Simulation summary

GGA-PBEsol predicts that NbSiAs (P4/nmm) (at p = 2 GPa) (remark: doubtful) has a phonon resistivity ρph perpendicular to c at room temperature of 33.55 uOhm cm, a phonon-limited resistivity along the c axis at room temperature of 42.73 uOhm cm, an EPC constant λ of 0.164 and a 300 K electron mean free path of 14.89 nm. In the lab, NbSiAs (P4/nmm) at ambient pressure shows a resistivity of 410 μΩ cm (300 K). GGA-PBEsol predicts that AgAl₄ (I4/mmm) has a phonon resistivity ρph perpendicular to c at room temperature of 4.552 uOhm cm, a phonon-limited resistivity along the c axis at room temperature of 8.295 uOhm cm, an EPC constant λ of 0.442 and a 300 K electron mean free path of 14.42 nm. r²SCAN predicts that TaNbN (P4/nmm) has a phonon resistivity ρph perpendicular to c at room temperature of 17.35 uOhm cm, a phonon-limited resistivity along the c axis at room temperature of 89.38 uOhm cm, an EPC constant λ of 0.591 and a 300 K electron mean free path of 4.551 nm. r²SCAN gives NiAl (nickel monoaluminide) (P6̄m2) a phonon resistivity ρph perpendicular to c at room temperature of 7.066 uOhm cm, a phonon-limited resistivity along the c axis at room temperature of 2.667 uOhm cm, an EPC constant λ of 0.163 and a 300 K electron mean free path of 23.05 nm. In experiments on NiAl (Pm-3m), the resistivity is 9.8 μΩ cm (295 K). In experiments on NiAl (Pm-3m), the resistivity is 9.3 μΩ cm (300 K).